DFT results

| Compound | Space group | Case | Functional | Remark | Average volume per atom [Å^3/atom] | measured |
|---|---|---|---|---|---|---|
| monoclinic K3Sc3Se2STe3 | Cm, no. 8 | - | PBEsol | - | 27.6 | - |
| orthorhombic WCu3Al4 | Cmmm, no. 65 | - | HSE12s+SOC | - | 13.8 | - |
| tetragonal Sc3Co2Ga | P4/mmm, no. 123 | - | HSE03 | doubtful | 17.4 | - |
| hexagonal Y3Al4Ge2 | P-62m, no. 189 | - | SevenNet-l3i5 (machine-learned potential) | - | 20.5 | - |
| tetragonal Cd2SnSiAs4 | I-4, no. 82 | - | HISS | - | 25.6 | - |
| cubic BaSrInAsO6 | F-43m, no. 216 | - | MS-B86bl | - | 13.2 | - |
| rhombohedral Mg3CdGe8 | R-3m, no. 166 | - | MACE-MPA-0 (machine-learned potential) | - | 21.6 | - |
| orthorhombic In3AlAs3Sb | Pmm2, no. 25 | - | LDA | - | 27.5 | - |
| tetragonal tantalum arsenide | I41md, no. 109 | at a pressure of 8 GPa | LDA | - | 16.0 | - |
| cubic PtCu | Pm-3m, no. 221 | - | SCAN | - | 13.0 | - |
| tetragonal RhCu2In | P4/mmm, no. 123 | +2.4% uniaxial deformation along [001] | HSE06 | - | 14.6 | - |
| rhombohedral InGa3Te2Se2 | R3m, no. 160 | ε_biax = -0.5% in the (0001) plane | PET-OMat-S+D3(BJ) (machine-learned potential) | - | 28.1 | - |
| cubic TaRu2In | Fm-3m, no. 225 | - | PBEsol | - | 15.6 | - |
| tetragonal NbCuAl | P4/nmm, no. 129 | - | PBEsol | - | 15.1 | - |
| tetragonal AgZn2BO4 | I-42m, no. 121 | - | PET-OMat-S (machine-learned potential) | - | 10.8 | - |
| trigonal PdAg2Br6 | P-31m, no. 162 | - | PBEsol | - | 24.6 | - |
| trigonal lithium iodide | P-3m1, no. 164 | +1% uniaxial deformation along [1-100] | rev-vdW-DF2 | - | 32.8 | unstrained LiI (Fm-3m): volume 27.00 Å³/atom (diffraction) |
| tetragonal BeCd3Te4 | I-42m, no. 121 | - | PBEsol | - | 30.6 | - |
| orthorhombic HfTi2V6Mn3 | Immm, no. 71 | ε_biax = -1.2% in the (001) plane | r²SCAN | - | 13.4 | - |
| orthorhombic SrMg5Pd2 | Immm, no. 71 | - | HSE06 | - | 23.2 | - |
| tetragonal RuIrNi2Si8 | P4/mmm, no. 123 | - | r2SCAN+SOC | - | 14.0 | - |
| orthorhombic TaMo5 | Cmmm, no. 65 | - | HSE06 | - | 15.8 | - |
| tetragonal TiTa2W3 | P4/mmm, no. 123 | - | PET-OMAD-S (machine-learned potential) | - | 16.2 | - |
| kesterite-type copper zinc tin sulfide | - | - | WC | - | 19.9 | volume 20.02 Å³/atom (293 K, diffraction) |